Calculated properties

* YScIn2N4 (R-3m), -4.5% uniaxial strain along [11-20]: r2SCAN a-axis lattice constant 3.338 Å, lattice parameter c 32.11 Å, mass per unit volume 6.959 g/cm3, average nearest-neighbor distance ⟨d_NN⟩ 2.275 Å, shortest In–neighbor distance in the first coordination shell 2.290 Å, maximum distance from In to its first-shell neighbors 2.421 Å
* In2GaAs3 (P3m1): MACE-MPA-0 (machine-learned potential) elastic constant C44 19.61 GPa, ν_VRH 0.316, Vickers hardness (empirical model) 3.335 GPa, isotropic aggregate V_P 3.968 km s⁻¹, transverse sound velocity v_t of the polycrystalline aggregate 2.057 km s⁻¹, Debye temperature from elastic constants 226.3 K
* SnBi2Te4, nanosheet: r2SCAN VBM depth below vacuum 5.19 eV
* YPb3 (Pm-3m), on the lattice of CaPb3: PBEsol average nearest-neighbor distance ⟨d_NN⟩ 3.435 Å, average distance from the Y site to its 12 nearest neighbors 3.435 Å
* ordered W0.25Mo0.75S2 (Pmm2): PET-OMat-S+D3(BJ) (machine-learned potential) lowest zone-center optical phonon frequency (negative if imaginary) 26.25 cm^-1
* aluminum monophosphide (P63mc), lattice fixed to that of AlAs: GW (G0W0 from PBE) calculated smallest direct gap 3.044 eV; vs expt.: unstrained AlP (zincblende, F-43m): smallest direct gap 3.62 eV (298 K)
* CdI2-type manganous iodide: LDA (remark: not the ground state) lowest zone-center optical phonon frequency (negative if imaginary) 69.79 cm^-1
* InGaAl2N4 (Cm), +2.4% uniaxial strain along [010]: PBEsol a-axis lattice constant 11.81 Å, lattice constant b 3.303 Å, lattice parameter c 5.560 Å, mass per unit volume 5.099 g/cm3, average nearest-neighbor distance ⟨d_NN⟩ 1.933 Å, shortest Ga–neighbor distance in the first coordination shell 1.926 Å
* Sr3ZrHf2O9 (P4/mmm): r2SCAN atomic volume 14.0 Å³/atom
* HfZr3Se8 (C2/c): PBE+rVV10L calculated bandgap energy 0.52 eV
* zirconium(IV) selenide (Fm-3m): MACE-MPA-0 (machine-learned potential) atomic volume 23.8 Å³/atom
* YSc2GaN4 (I4/mmm), on the lattice of YSc2InN4: mBJ calculated bandgap energy 1.53 eV
* antimony oxysulfide, nanosheet, uniaxial ΔL/L_0 = +1.2% along the in-plane direction orthogonal to a shortest lattice vector: HSE06 conduction band minimum below the vacuum level 3.16 eV
* ordered Cd0.5Zn0.5Al2O4 (F-43m), under 20 GPa: PBEsol (remark: doubtful) m_h* (harmonic average over directions) 0.921 m_e
* Ag2H2OTe (Pm): PBEsol calculated bandgap energy 0.00 eV
* ordered Ta0.5Nb0.5BiO5 (Pm): LDA average DOS within approximately ±0.4 eV of the Fermi level 0.195 states/eV per atom
* ZB indium monoarsenide, uniaxially strained by +2% along [111], zero transverse strain: GFN1-xTB (tight binding) lowest zone-center optical phonon frequency (negative if imaginary) 218.7 cm^-1
* WReSe3Te (Imm2): PBE net magnetization 0.10 μB per atom
* NaLiW2O4 (C2/m), +3% uniaxial strain along [010]: PBEsol atomic volume 10.1 Å³/atom
* Ca2CrO3F (P4/nmm): r2SCAN net magnetization 0.00 μB per atom
* TiMoSeS (P3m1): PBE calculated bandgap energy 0.00 eV
* Ni3Sn2Sb2 (Cm), -2.4% (001) biaxial strain, out-of-plane dimension fixed: PBEsol average DOS within approximately ±0.2 eV of the Fermi level 0.382 states/eV per atom, elastic strain energy 18.22 meV/atom, average in-plane normal stress (+ tensile, − compressive) -7.181 GPa
* Ni3PdSi4 (Pm), -1.2% [010] uniaxial strain: PBEsol average DOS within approximately ±0.2 eV of the Fermi level 0.295 states/eV per atom, elastic strain energy 0.613 meV/atom, σ (uniaxial, tension positive) -0.634 GPa
* Sb2AsPSe8, nanosheet: PBEsol calculated bandgap energy 0.28 eV
* Mn2Pd3Ag3 (I4mm), -1.5% [001] uniaxial strain: PBE atomic volume 16.0 Å³/atom
* lanthanum tritelluride, nanosheet, lattice fixed to that of ThTe3: PBEsol average DOS within approximately ±0.2 eV of the Fermi level 1.154 states/eV per atom
* Nb3Al3C5 (P63/mmc): PBE (remark: doubtful: it includes the strain energy of another functional's geometry) formation energy -0.32 eV per atom
* ScBSb2 (P3m1): PBEsol total DOS at the Fermi energy 0.847 states/eV per atom, mean Fermi velocity ⟨v_F⟩ 2.355 10⁵ m/s
* MoSeTe (P-6m2), -3% (0001) biaxial strain, out-of-plane dimension fixed: LDA (remark: without LO-TO splitting) highest phonon wavenumber at q = 0 (without LO–TO splitting) 349 cm^-1
* rock-salt titanium(IV) carbide: optB86b-vdW atomic volume 10.1 Å³/atom; vs expt.: volume 10.13 Å³/atom (diffraction)
* cubic disilver oxide: PBEsol lowest zone-center optical phonon frequency (negative if imaginary) 37.44 cm^-1
* ZrSSe, nanosheet, in-plane strain: -1.5%, biaxial: HSE06@PBE calculated smallest direct gap 2.335 eV